BiAsPI (P3m1), at 0.5 GPa by PBE+D3 -> cell volume per atom 27.3 Å^3/atom
AuCuSn8 (C222) by DFT (PBEsol) -> ΔE_f -0.04 eV atom⁻¹
Ni4HfCaSi4 (C2/m), +2% [100] uniaxial strain by DFT (PBE) -> calculated bandgap energy 0.00 eV
ErLaPAs (R3m) by DFT (PBE) -> magnetization M 0.71 Bohr magnetons per atom
Co9MoTa2 (R3m) by DFT-LDA -> cell volume per atom 11.1 Å^3/atom
Na3ClI2 (P-3m1) by DFT-LDA -> calculated smallest valence-to-conduction band gap at the same k-point 2.962 eV
HgPb5S6 (P-6m2) by DFT (r2SCAN) -> average electron effective mass 0.35 mₑ
Zn3CdTe4 (P-43m) by DFT (PBEsol) -> calculated bandgap energy 1.01 eV
Pb5Ge2Si5 (P3m1), at 4 GPa by DFT-LDA -> mean density of states in a window of roughly ±0.4 eV centred on E_F 0.349 states/eV per atom
Al2InN3 (Cm), +1.6% equibiaxial strain in (100) by HSE06@PBE -> calculated smallest valence-to-conduction band gap at the same k-point 2.842 eV
ZnPtY2 (P4/mmm), -0.5% equibiaxial strain in (001) by PW91 -> mean density of states in a window of roughly ±0.2 eV centred on E_F 0.596 states/eV per atom, average electron speed at the Fermi level 4.452 10⁵ m/s
wurtzite ZnSe (P63mc) by PBE+D3 -> cell volume per atom 22.7 Å^3/atom [experiment: volume 22.39 Å³/atom (diffraction)]